formula & space group & system & functional & remark & formation energy [eV per atom] & expt. \\
\hline
Ga5AlAs4Sb2 & Pmm2, #25 & - & r2SCAN & - & -0.4 & - \\
ordered Ta0.5Nb0.5N & P-3m1, #164 & - & SCAN & - & -1.0 & - \\
ordered Mg2Si0.5Ge0.5O4 & Pmc21, #26 & - & SevenNet-0 (machine-learned potential) & - & -2.6 & - \\
Co2RuNiCu3 & Amm2, #38 & - & PBEsol & - & 0.1 & - \\
Lu2Ge2O7 & C2/m, #12 & - & PBEsol & - & -2.6 & - \\
MgTi2Pt2 & P4/mbm, #127 & - & HSE06 & doubtful: it includes the strain energy of another functional's geometry & -0.9 & - \\
Rh8Cu & I4/mmm & - & SevenNet-l3i5 (machine-learned potential) & - & 0.0 & - \\
MnRu3In4Sn4 & P4 & - & r2SCAN & doubtful: it includes the strain energy of another functional's geometry & -0.1 & - \\
Cu8Li3Zn3 & C2/m, #12 & - & WC & doubtful: it includes the strain energy of another functional's geometry & -0.1 & - \\
CdGeBr4 & C2/m, #12 & - & HSE06 & doubtful: it includes the strain energy of another functional's geometry & -0.8 & - \\
ScInGa2Al3N7 & Cm, #8 & - & PBEsol & - & -1.0 & - \\
BaTiSe3 & P3m1 & - & PBEsol & - & -1.2 & - \\
NiTa2S6 & C2/m & - & BEEF-vdW & doubtful: it includes the strain energy of another functional's geometry & -0.9 & - \\
Mn4Ir2Rh4Pt2AlGa3 & Fmm2 & - & PBEsol & - & -0.5 & - \\
HfNbSn2S8 & Pm, #6 & freestanding sheet, layer number N = 1 & HSE06+D3(BJ) & doubtful: it includes the strain energy of another functional's geometry & -0.9 & - \\
K2S3 & Cmc21, #36 & - & HSE06 & - & -0.9 & formation enthalpy -0.969 eV per atom (at 298 K, from a table of recommended values) \\